crystal & symmetry & theory & volume [Å³/atom] & expt. \\
\hline
rhombohedral SbBr$_3$ & R$\bar{3}$, rhombohedral & PBE+D3(BJ) & 34 & SbBr3 (P212121): volume = 34.39 Å³/atom (diffraction) \\